[r²SCAN+D3(BJ)] V5Se2S2 in C2/m: theoretical band gap = 0.00 eV
[HISS] inverse Heusler Mn2CoGa in F-43m, (110) surface, 8.0 Å film: theoretical band gap = 0.00 eV [measured: bulk Mn2CoGa (F-43m): band gap = 0 eV (metallic, no gap)]
[HSEsol] Ti3W2Zn, (110) film, about 9 Å thick: theoretical band gap = 0.00 eV
[HSE06] In4AuNi2, (10-11) slab, ≈7-Å-thick layer, indices in the ordered crystal's lattice basis: theoretical band gap = 0.00 eV
[HSEsol] AuCuSn2 in P-3m1, (10-10) surface, 3.7 Å film: theoretical band gap = 0.00 eV
[rVV10] TaZrHfTeSe5 in Cm: theoretical band gap = 0.00 eV
[HISS] Mg2LaAs2, (10-11) film, about 10 Å thick (on the ordered crystal's own axes), with Sb for the outermost As: theoretical band gap = 0.00 eV
[PBEsol] MgAu2AgAl2 in P-3m1: theoretical band gap = 0.00 eV
[LDA] BiSc2SbSe6 in Cm: theoretical band gap = 0.63 eV
[HSEsol] NbRh in Pmma: theoretical band gap = 0.00 eV [measured: NbRh (L1_0, P4/mmm): band gap = 0 eV (a metal, no gap)]
[mTASK] (11-20)-oriented InZnF6 surface in R-3, 7.9 Å thick layer: theoretical band gap = 0.00 eV
[HSE06] Ba2GaAsP in Pmmn: theoretical band gap = 0.00 eV
[LDA] TaGeSb in P4/nmm: theoretical band gap = 0.00 eV
[HSE06] (110)-oriented SnTe3 surface in P4/nmm, 9.3 Å thick layer: theoretical band gap = 0.00 eV
[HSE12+SOC] (100)-oriented ZnCoRhTa surface in I-4m2, 8.0 Å thick layer: theoretical band gap = 0.00 eV
[PBEsol] (10-10)-oriented CuPt3 surface in R-3m, 6.3 Å thick layer: theoretical band gap = 0.00 eV
[HSE06] (100)-oriented Sn2Ag2La surface in I4/mmm, 6.8 Å thick layer: theoretical band gap = 0.00 eV
[HSE06] Cu2SiTe3 in Cc: theoretical band gap = 0.85 eV
[HSE06] (10-10)-oriented Al2MgB6 surface in P6/mmm, 4.5 Å thick layer: theoretical band gap = 0.00 eV
[HSEsol] (010)-oriented Ga2Pd5Ba surface in Immm, 10.6 Å thick layer: theoretical band gap = 0.00 eV
[HSE06] In2ZnGeN4 in Fmm2: theoretical band gap = 1.58 eV
[HSE06+D3(BJ)] VHgO3 in P-1, two-dimensional (2D) nanosheet, thickness 1 layer: theoretical band gap = 3.41 eV
[DD-r²SCANH] Mg2CdS2Se in Cm: theoretical band gap = 3.21 eV
[PBEsol] Au4Ni in I4/m: theoretical band gap = 0.00 eV
[HSE06] BiCsSTe in R3m: theoretical band gap = 1.87 eV
[HSE06] V8Au in I4/mmm, (100) surface, 17.7 Å film: theoretical band gap = 0.00 eV
[HSE12] SrLaGaO4 (strontium lanthanum gallate) in I4mm, (100) surface plane, 3.8 Å thick layer: theoretical band gap = 4.49 eV
[HSE06] Sn4Rh3, (100) slab, t ≈ 12 Å, outermost Rh atoms replaced with Cu: theoretical band gap = 0.00 eV
[HSEsol] Al5Co2Ti4 in P2/m: theoretical band gap = 0.00 eV
[LDA] Hg4ZnSe2Te3 in R3m, (11-20) surface, 4.4 Å film: theoretical band gap = 1.50 eV
[PBEsol] KPtF6 (potassium hexafluoroplatinate(V)) in R-3m: theoretical band gap = 0.00 eV
[HSE06] Pt2CoRh6, (100) slab, ≈11-Å-thick layer, indices in the ordered crystal's lattice basis: theoretical band gap = 0.00 eV